Calculated properties

| Compound | Space group | System | Functional | Remark | Result | measured |
|---|---|---|---|---|---|---|
| θ-Fe$_4$Al$_{13}$ | #12 | - | BLYP | - | magnetic moment 0.0 μB per atom | - |
| violet tungsten oxide | #10 | - | r²SCAN+D4 | - | atomic volume 13 Å³/atom | volume = 13.13 Å³/atom (diffraction) |
| C11b tungsten disilicide | - | - | r²SCANh | - | orientation-averaged shear modulus G 218 GPa; isotropic modulus of elasticity E 503 GPa; isotropic transverse contraction ratio 0.155; elastic tensor component C$_{11}$ 472 GPa; elastic tensor component C$_{12}$ 121 GPa; elastic tensor component C$_{13}$ 100 GPa | shear modulus = 204 GPa, Young's modulus = 438 GPa (tetragonal), Poisson's ratio = 0.14, C11 = 442.8 GPa, C12 = 121.7 GPa, C13 = 81 GPa |
| spinel manganese ferrite | - | - | r²SCAN+U | - | computed min. direct gap 1.03 eV | - |
| Ag$_2$PdO$_2$ | #71 | - | DFT (PBE) | - | computed band-gap energy 0.0 eV | - |
| lithium manganese phosphate | #62 | - | RPBE | in its own antiferromagnetic order | magnetic moment 0.0 μB per atom | - |
| rock-salt europium telluride | - | - | r²SCAN+rVV10 | - | atomic volume 34 Å³/atom | volume = 35.68 Å³/atom (diffraction) |
| zinc-blende copper(I) chloride | - | - | HSE06+D3 | - | ν$_{TO}$(Γ) 174 cm⁻¹ | zone-centre TO phonon = 165 cm⁻¹ (γ) |
| Nowotny–Juza lithium zinc phosphide | - | single point on the r2SCAN geometry | B3LYP | - | computed band-gap energy 2.5 eV | band gap = 2.04 eV (half-Heusler) |
| layered perovskite distrontium ruthenate | - | - | DFT (LDA) | - | atomic volume 13 Å³/atom | volume = 13.60 Å³/atom (diffraction) |
| GdAgGe | P-62m | - | revPBE+D3 | - | unit cell dimension a 7.061 angstrom; c lattice constant 4.198 angstrom | a = 7.154, c = 4.237 Å (single crystal, single-crystal X-ray diffraction) |
| monoclinic molybdenum dioxide | - | - | AM05 | - | atomic volume 11 Å³/atom | volume = 10.96 Å³/atom (diffraction) |